DFT results

BEEF-vdW run on HfCdMg2 (P4/mmm) finished: density of states within about 0.2 eV of the Fermi level = 0.749 states/eV per atom, mean Fermi velocity = 4.213 10⁵ m/s
SCAN+rVV10 run on HfVMo₂N₂ (hafnium vanadium molybdenum nitride) (Amm2, #38), in the unit cell of TiVMo₂N₂ finished: density of states within about 0.2 eV of the Fermi level = 0.538 states/eV per atom
r2SCAN+rVV10 run on RuCoGe₂Si₂ (R3̄m, #166) finished: density of states within about 0.2 eV of the Fermi level = 0.303 states/eV per atom
TM run on intermetallic NbIr₃ (Pm3̄m, #221) finished: density of states within about 0.2 eV of the Fermi level = 0.367 states/eV per atom, mean Fermi velocity = 6.235 10⁵ m/s
vdW-DF2 run on intermetallic YIrAl₆ (P4/mmm, #123) finished: density of states within about 0.2 eV of the Fermi level = 0.350 states/eV per atom
DFT-PBEsol run on B27 TiSi, shear strain of +2.25% between the [001] and [010] directions finished: density of states within about 0.2 eV of the Fermi level = 0.300 states/eV per atom, energy relative to the unstrained cell = 2.270 meV/atom, shear stress = 2.220 GPa
DFT-HSE06 run on intermetallic Sr₂Ga₂Bi (Cmmm, #65), in the unit cell of Sr₂Sn₂Bi finished: density of states within about 0.2 eV of the Fermi level = 0.513 states/eV per atom
DFT-r2SCAN run on FeCo2Ni5 (Cmmm) finished: density of states within about 0.2 eV of the Fermi level = 0.817 states/eV per atom, spin polarisation near the Fermi level = -68.79 %, largest spin moment on one atom = 3.024 μB
DFT-HSE06 run on ordered BaZnGe₀.₅Sn₀.₅ (P6̄m2, #187), -1.5% [0001] uniaxial strain finished: density of states within about 0.2 eV of the Fermi level = 0.137 states/eV per atom
LDA+U run on Fe3GeO4 (I-42m), at 3 GPa (remark: not the ground state) finished: density of states within about 0.2 eV of the Fermi level = 0.369 states/eV per atom, spin polarisation near the Fermi level = -100 %, largest spin moment on one atom = 3.842 μB
LAK run on Mg5Zr3 (I4/mmm) finished: density of states within about 0.2 eV of the Fermi level = 0.929 states/eV per atom
HSEsol run on Pb2NbO4 (I4/mmm) finished: density of states within about 0.2 eV of the Fermi level = 0.317 states/eV per atom
DFT-PBEsol run on Ca₃RuO₆ (calcium ruthenium oxide) (C2/m, #12), in the unit cell of Ba₃RuO₆ (remark: doubtful: a control may not isolate what it is meant to, or may not be quite as described) finished: density of states within about 0.2 eV of the Fermi level = 0.456 states/eV per atom
DFT-r2SCAN run on SnGe4 (R-3m) finished: density of states within about 0.2 eV of the Fermi level = 0.095 states/eV per atom
DFT-r2SCAN run on L12 Ni₃Al, under biaxial strain of +2% in the (001) plane finished: density of states within about 0.2 eV of the Fermi level = 0.607 states/eV per atom, mean Fermi velocity = 3.028 10⁵ m/s, spin polarisation near the Fermi level = -64.52 %, largest spin moment on one atom = 0.349 μB, energy relative to the unstrained cell = 5.584 meV/atom, mean in-plane stress, positive in tension = 4.018 GPa [measured: unstrained Ni3Al (cubic Cu3Au type (L1_2), Pm-3m): ordered moment 0.075 μB (for Ni, magnetisation)]
DFT-PBEsol run on intermetallic Al₂Cu (I4/mmm, #139) finished: density of states within about 0.2 eV of the Fermi level = 0.345 states/eV per atom, mean Fermi velocity = 11.41 10⁵ m/s, shear modulus (Hill average) = 21.82 GPa, Young's modulus (Hill average) = 61.20 GPa, energy relative to the I4/mcm structure = 78.39 meV/atom, Poisson's ratio (Hill average) = 0.403 [measured: Al2Cu (I4/mcm): shear modulus 41.4 GPa (4.2 K, ultrasonic pulse-echo), Poisson's ratio 0.34 (4.2 K, ultrasonic pulse-echo); Al2Cu (body-centred tetragonal, I4/mcm): Young's modulus 105 GPa]
DFT-HSE06 run on CuAsSe (P2₁/m, #11), in the unit cell of AgAsSe finished: density of states within about 0.2 eV of the Fermi level = 0.044 states/eV per atom
MS-PBEl run on ZrZn₂Sb (zirconium zinc antimonide) (I4̄m2, #119) finished: density of states within about 0.2 eV of the Fermi level = 0.350 states/eV per atom, mean Fermi velocity = 5.614 10⁵ m/s
rVV10 run on intermetallic Ir₇Ni₂ (P3̄1m, #162) finished: density of states within about 0.2 eV of the Fermi level = 1.239 states/eV per atom
DFT-PBEsol run on NbCr2InB4 (Pmmm) finished: density of states within about 0.2 eV of the Fermi level = 0.497 states/eV per atom, shear modulus (Hill average) = 112.2 GPa, Young's modulus (Hill average) = 287.5 GPa, Poisson's ratio (Hill average) = 0.282, longitudinal speed of sound in a polycrystal = 7.109 km/s, transverse speed of sound in a polycrystal = 3.918 km/s
rSCAN run on HfZrIr₆B (hafnium zirconium iridium boride) (F4̄3m, #216), under biaxial strain of +3% in the (001) plane finished: density of states within about 0.2 eV of the Fermi level = 0.404 states/eV per atom
DFT-r2SCAN run on Ca2CoOsO6 (I4/m) finished: density of states within about 0.2 eV of the Fermi level = 0.408 states/eV per atom, spin polarisation near the Fermi level = -20.59 %, largest spin moment on one atom = 2.642 μB
DFT (LDA) run on Nb8Fe (Fmmm), at 4 GPa finished: density of states within about 0.2 eV of the Fermi level = 0.975 states/eV per atom
r2SCAN+D4 run on Au₂Al₂C₃ (gold aluminum carbide) (R3m, #160), at 4.5 gigapascals finished: density of states within about 0.2 eV of the Fermi level = 0.373 states/eV per atom